Calculated properties

PBE0@PBE run on antifluorite K2O (Fm-3m), -1.6% axial strain in the [111] direction finished: calculated minimum direct energy gap = 4.575 eV
HSE run on Sn2PtSe6 (P-3m1), same cell size and shape as Sn2PtS6 (remark: doubtful: the gap is so narrow that the bands may be crossed or inverted) finished: calculated minimum direct energy gap = 1.435 eV
r²SCAN run on La2PbHfO6 (R-3) finished: calculated minimum direct energy gap = 3.070 eV
HSE06@PBE run on Sn3PbO4, 2D slab, +1.6% in-plane uniaxial strain perpendicular to the shortest lattice vector finished: calculated minimum direct energy gap = 3.660 eV
DFT-LDA run on Sn3SSe5 (P3m1) finished: calculated minimum direct energy gap = 0.655 eV; vs experimental value: Sn3SSe5 (alloy, P-3m1): optical gap = 1.41 eV (300 K, piezoreflectance)
HSE06@PBE run on PbSe (Cmcm) (remark: doubtful: the k-points may have missed a band edge, or a crossing of bands) finished: calculated minimum direct energy gap = 1.199 eV; vs experimental value: PbSe (rocksalt, Fm-3m): smallest direct gap = 0.29 eV (300 K)
HSE06@PBE run on GaAl2BN4 (Pmm2), P = 4 GPa finished: calculated minimum direct energy gap = 3.728 eV
r²SCAN run on BaPbZr2O6 (P4mm) finished: calculated minimum direct energy gap = 4.012 eV
AM05 run on SrAl2SnO6 (I-42m) finished: calculated minimum direct energy gap = 0.926 eV
PBE0@PBE run on HgZn3S3Se (P3m1) finished: calculated minimum direct energy gap = 1.678 eV
GLLB-SC run on Zn3S2Se (I-4m2), -0.5% biaxial strain in the (001) plane finished: calculated minimum direct energy gap = 3.042 eV
HSE run on ordered Ge0.75Si0.25O2 (R-3) finished: calculated minimum direct energy gap = 3.563 eV